First-principles data

Calculations on InSc2AlN4 (P-4m2) with r²SCAN yield a G_Hill of 53.13 GPa, an isotropic Young's modulus in the Voigt–Reuss–Hill (VRH) scheme of 143.3 GPa, an elastic constant C11 of 263.8 GPa, an elastic constant C12 of 79.97 GPa and an elastic constant C13 of 138.7 GPa.

Calculations on Pd2BaPGe (P4mm) with PET-MAD-S 1.6 (machine-learned potential) yield a G_Hill of 39.81 GPa, an isotropic Young's modulus in the Voigt–Reuss–Hill (VRH) scheme of 100.8 GPa, an elastic constant C11 of 145.7 GPa, an elastic constant C12 of 44.66 GPa, an elastic constant C13 of 51.52 GPa and an elastic constant C33 of 82.20 GPa.

Calculations on HgNi3O4 (Pm-3n) with PET-OMat-S (machine-learned potential) yield a G_Hill of 29.66 GPa, an isotropic Young's modulus in the Voigt–Reuss–Hill (VRH) scheme of 80.64 GPa, an elastic constant C11 of 192.7 GPa, an elastic constant C12 of 47.02 GPa and an elastic constant C44 of 14.58 GPa.

With PBEsol, we obtain for Ag2SiF6 (Fm-3m) a G_Hill of 8.60 GPa, an isotropic Young's modulus in the Voigt–Reuss–Hill (VRH) scheme of 24.26 GPa, an elastic constant C11 of 55.31 GPa, an elastic constant C12 of 39.42 GPa and an elastic constant C44 of 9.08 GPa.

Calculations on NiPd5Ge3 (Amm2) with SevenNet-l3i5 (machine-learned potential) yield a G_Hill of 29.37 GPa, an isotropic Young's modulus in the Voigt–Reuss–Hill (VRH) scheme of 82.78 GPa, a Hill-averaged Poisson ratio of 0.409, a longitudinal sound velocity v_l (polycrystalline) of 4.378 km/s, an isotropic aggregate V_S of 1.716 km/s and a θ_D^el of 235.0 K.

Calculations on Sn3N4 (I-43d) with PET-OMat-S (machine-learned potential) yield a G_Hill of 43.80 GPa, an isotropic Young's modulus in the Voigt–Reuss–Hill (VRH) scheme of 113.1 GPa, an elastic constant C11 of 114.0 GPa, an elastic constant C12 of 78.26 GPa, an elastic constant C44 of 78.54 GPa and a Hill-averaged Poisson ratio of 0.291. Measurements on Sn3N4 (γ, spinel, Fd-3m) find a shear modulus of 64 GPa (nanoindentation).

Calculations on Ni2CoIrSi8 (P4mm) with PET-OMat-S (machine-learned potential) yield a G_Hill of 45.52 GPa, an isotropic Young's modulus in the Voigt–Reuss–Hill (VRH) scheme of 124.3 GPa, an elastic constant C11 of 219.0 GPa, an elastic constant C12 of 99.05 GPa, an elastic constant C13 of 137.3 GPa and an elastic constant C33 of 206.2 GPa.

Calculations on zinc-blende GaSb (F-43m) with PET-MAD-S 1.6+D3(BJ) (machine-learned potential) yield a G_Hill of 28.93 GPa, an isotropic Young's modulus in the Voigt–Reuss–Hill (VRH) scheme of 73.05 GPa, an elastic constant C11 of 77.05 GPa, an elastic constant C12 of 38.44 GPa, an elastic constant C44 of 37.94 GPa and a Hill-averaged Poisson ratio of 0.263. Experimentally, GaSb (F-43m) has a shear modulus of 34 GPa (polycrystal, 298 K), a Young's modulus of 76 GPa (cubic, 298 K), a C11 of 88.34 GPa (single crystal, 300 K), a C12 of 40.4 GPa (ZnS type, single crystal, adiabatic), a C44 of 44.8 GPa (single crystal, 298 K, adiabatic) and a Poisson's ratio of 0.248 (isotropic average of measured elastic constants).

With r²SCAN+rVV10, we obtain for ordered Ge0.5Si0.5C (P-6m2) a G_Hill of 54.25 GPa, an isotropic Young's modulus in the Voigt–Reuss–Hill (VRH) scheme of 135.1 GPa, an elastic constant C11 of 500.0 GPa, an elastic constant C12 of 166.0 GPa and an elastic constant C13 of 2.52 GPa.

Calculations on ZnHgCdSe3 (Cm) with PET-OMAD-S (machine-learned potential) yield a G_Hill of 18.33 GPa, an isotropic Young's modulus in the Voigt–Reuss–Hill (VRH) scheme of 49.46 GPa, a Hill-averaged Poisson ratio of 0.349, a longitudinal sound velocity v_l (polycrystalline) of 3.490 km/s, an isotropic aggregate V_S of 1.681 km/s and a θ_D^el of 189.3 K.

Calculations on TaScO4 (P21) with PBEsol yield a G_Hill of 99.54 GPa, an isotropic Young's modulus in the Voigt–Reuss–Hill (VRH) scheme of 256.7 GPa, a Hill-averaged Poisson ratio of 0.289, a longitudinal sound velocity v_l (polycrystalline) of 6.710 km/s and an isotropic aggregate V_S of 3.654 km/s.

Calculations on AlYN2 (P3m1) with PET-OMat-S+D3(BJ) (machine-learned potential) yield a G_Hill of 28.97 GPa, an isotropic Young's modulus in the Voigt–Reuss–Hill (VRH) scheme of 80.69 GPa, an elastic constant C11 of 174.5 GPa, an elastic constant C12 of 82.85 GPa, an elastic constant C13 of 102.9 GPa and an elastic constant C33 of 211.8 GPa.

With SevenNet-l3i5 (machine-learned potential), we obtain for SnIn2ZnO6 (R-3) a G_Hill of 51.45 GPa, an isotropic Young's modulus in the Voigt–Reuss–Hill (VRH) scheme of 135.4 GPa, an elastic constant C11 of 227.5 GPa, an elastic constant C12 of 113.9 GPa, an elastic constant C13 of 67.44 GPa and an elastic constant C33 of 172.9 GPa.

With PET-OMAD-S (machine-learned potential), we obtain for chalcopyrite MgSiAs2 a G_Hill of 23.32 GPa, an isotropic Young's modulus in the Voigt–Reuss–Hill (VRH) scheme of 61.91 GPa, an elastic constant C11 of 89.62 GPa, an elastic constant C12 of 44.64 GPa, an elastic constant C13 of 52.71 GPa and an elastic constant C33 of 64.35 GPa.

Calculations on Ni7Co2Fe3 (Pmm2) with EAM (force field) yield a G_Hill of 65.65 GPa, an isotropic Young's modulus in the Voigt–Reuss–Hill (VRH) scheme of 173.2 GPa, a Hill-averaged Poisson ratio of 0.319, a longitudinal sound velocity v_l (polycrystalline) of 5.343 km/s, an isotropic aggregate V_S of 2.755 km/s and a θ_D^el of 411.2 K.

With PET-MAD-S 1.6 (machine-learned potential), we obtain for MgZnO2 (P3m1) a G_Hill of 45.06 GPa, an isotropic Young's modulus in the Voigt–Reuss–Hill (VRH) scheme of 121.3 GPa and a relative energy E_rel (reference: Pmn21 structure) of -28.08 meV atom⁻¹.

Calculations on Ta2ScLuO8 (P2) with MACE-MPA-0+D3(BJ) (machine-learned potential) yield a G_Hill of 62.31 GPa, an isotropic Young's modulus in the Voigt–Reuss–Hill (VRH) scheme of 164.7 GPa, a Hill-averaged Poisson ratio of 0.322, a longitudinal sound velocity v_l (polycrystalline) of 5.401 km/s, an isotropic aggregate V_S of 2.769 km/s and a θ_D^el of 402.4 K.

With PBEsol, we obtain for BiNiSc (F-43m) (same cell size and shape as ScNiSb) a G_Hill of 70.65 GPa, an isotropic Young's modulus in the Voigt–Reuss–Hill (VRH) scheme of 180.3 GPa, an elastic constant C11 of 240.2 GPa, an elastic constant C12 of 81.22 GPa and an elastic constant C44 of 65.30 GPa.

With PET-MAD-S 1.6 (machine-learned potential), we obtain for SnMgLi2 (P63/mmc) a G_Hill of 22.86 GPa, an isotropic Young's modulus in the Voigt–Reuss–Hill (VRH) scheme of 55.32 GPa, an elastic constant C11 of 90.07 GPa, an elastic constant C12 of 30.09 GPa, an elastic constant C13 of -0.17 GPa and an elastic constant C33 of 61.00 GPa.

With SevenNet-0 (machine-learned potential), we obtain for ordered ScGa0.5Al0.5O3 (P-6m2) a G_Hill of 85.88 GPa, an isotropic Young's modulus in the Voigt–Reuss–Hill (VRH) scheme of 222.6 GPa, an elastic constant C11 of 280.9 GPa, an elastic constant C12 of 138.8 GPa, an elastic constant C13 of 130.3 GPa and an elastic constant C33 of 276.4 GPa.

With PET-MAD-S 1.6 (machine-learned potential), we obtain for Sb4GaVS10 (Cm) a G_Hill of 13.71 GPa, an isotropic Young's modulus in the Voigt–Reuss–Hill (VRH) scheme of 34.83 GPa, a Hill-averaged Poisson ratio of 0.270, a longitudinal sound velocity v_l (polycrystalline) of 3.353 km/s, an isotropic aggregate V_S of 1.881 km/s and a θ_D^el of 213.5 K.

Calculations on RuWSi (P-62m) with PET-OMat-S (machine-learned potential) yield a G_Hill of 114.1 GPa, an isotropic Young's modulus in the Voigt–Reuss–Hill (VRH) scheme of 298.2 GPa, an elastic constant C11 of 441.0 GPa, an elastic constant C12 of 174.9 GPa, an elastic constant C13 of 181.6 GPa and an elastic constant C33 of 371.7 GPa.

Calculations on Mg6S2Se3Te (P3m1) with MACE-MPA-0 (machine-learned potential) yield a G_Hill of 16.58 GPa, an isotropic Young's modulus in the Voigt–Reuss–Hill (VRH) scheme of 44.50 GPa, an elastic constant C11 of 70.86 GPa, an elastic constant C12 of 38.73 GPa, an elastic constant C13 of 32.01 GPa and an elastic constant C33 of 74.88 GPa.

Calculations on GaMg6Sb (P-6m2) with PET-OMAD-S (machine-learned potential) yield a G_Hill of 13.78 GPa, an isotropic Young's modulus in the Voigt–Reuss–Hill (VRH) scheme of 37.15 GPa, an elastic constant C11 of 63.75 GPa, an elastic constant C12 of 32.07 GPa, an elastic constant C13 of 27.31 GPa and an elastic constant C33 of 65.29 GPa.